First-principles data

[PET-MAD-S 1.6 (machine-learned potential)] orthorhombic Hf3NbPd8 (space group Immm, no. 71): mean atomic volume = 16.5 Å3/atom
[PBEsol] ScWO4 (space group Cmmm): mean atomic volume = 11.5 Å3/atom
[HSE06] Ni3In (space group Pm-3m): mean atomic volume = 12.9 Å3/atom
[optB86b-vdW] NiCuTe (space group F-43m), -3% biaxial strain in the (001) plane: mean atomic volume = 16.5 Å3/atom
[r2SCAN] orthorhombic K2SrCdBiSb (space group I212121, no. 24): mean atomic volume = 37.9 Å3/atom
[WC] MgSe (space group P42/mnm): mean atomic volume = 27.3 Å3/atom
[HSE06] tetragonal Sc3RuAg2 (space group P4/mmm, no. 123), uniaxially strained by +2% along [001]: mean atomic volume = 19.1 Å3/atom
[HSE06] tetragonal Ga2AlBAs4 (space group P-42m, no. 111): mean atomic volume = 20.3 Å3/atom
[HISS] monoclinic CaFeOS (space group P21, no. 4): mean atomic volume = 17.9 Å3/atom [lab value: CaFeOS (P63mc): volume 17.29 Å³/atom (293 K, diffraction)]
[LDA] Al4N3P (space group P3m1), at 9 GPa: mean atomic volume = 11.6 Å3/atom
[PBEsol] Pb2BO3Br (space group P321): mean atomic volume = 20.3 Å3/atom
[MS-B86bl] Heusler TiRu2Si: mean atomic volume = 13.3 Å3/atom
[r2SCAN] monoclinic CaMg2Al2N4 (space group Cm, no. 8): mean atomic volume = 12.0 Å3/atom
[PET-OMAD-S (machine-learned potential)] monoclinic V2Al3 (space group C2/m, no. 12): mean atomic volume = 14.2 Å3/atom
[PBEsol] alpha-cristobalite SiO2, under biaxial strain of +2% in the (110) plane: mean atomic volume = 15.4 Å3/atom [lab value: unstrained SiO2 (P41212): volume 14.35 Å³/atom (diffraction)]
[HSE06] MgRu2ZnGa2 (space group P-3m1): mean atomic volume = 14.3 Å3/atom
[MACE-MPA-0 (machine-learned potential)] monoclinic Mg6Ti2NbPb3 (space group C2/m, no. 12): mean atomic volume = 20.9 Å3/atom
[BEEF-vdW] Ca2PtH4 (space group I4/mmm): mean atomic volume = 12.8 Å3/atom
[r2SCAN+rVV10] MgNiCuSn (space group F-43m): mean atomic volume = 14.8 Å3/atom
[PBEsol] Al5P4Sb (space group R3m): mean atomic volume = 22.0 Å3/atom
[r2SCAN] monoclinic La2CuAl3 (space group Cm, no. 8): mean atomic volume = 22.7 Å3/atom
[PET-OMat-S (machine-learned potential)] orthorhombic SrMgPdSnGe (space group C2221, no. 20): mean atomic volume = 23.5 Å3/atom
[r2SCAN+D3(BJ)-ATM] BiSc3S2Te4 (space group R3m): mean atomic volume = 28.4 Å3/atom
[PBEsol] Au2Cu2SnSb (space group I4mm), -1% biaxial strain in the (001) plane: mean atomic volume = 17.9 Å3/atom
[vdW-DF3-opt2] monoclinic Sr2CaCo3Si6 (space group C2/m, no. 12): mean atomic volume = 17.9 Å3/atom
[LDA] epsilon-TaN (space group P-62m, no. 189): mean atomic volume = 11.1 Å3/atom [lab value: volume 11.34 Å³/atom (diffraction)]
[r2SCAN] SnGe2Si5 (space group P-42m), +1% uniaxial strain along [001]: mean atomic volume = 22.5 Å3/atom
[PBEsol] In2Al2N3As (space group Pm), -3% biaxial strain in the (001) plane: mean atomic volume = 14.7 Å3/atom
[r2SCAN] rhombohedral Ge3Si11 (space group R3m, no. 160), uniaxially strained by +2.4% along [1-100]: mean atomic volume = 21.0 Å3/atom
[HISS] tetragonal Mg4IrCu (space group I422, no. 97), under 2.5 GPa: mean atomic volume = 17.5 Å3/atom
[HSE06] hexagonal LaSH (space group P63/mmc, no. 194): mean atomic volume = 17.9 Å3/atom
[PBEsol] SnSiGe2 (space group P3m1): mean atomic volume = 24.7 Å3/atom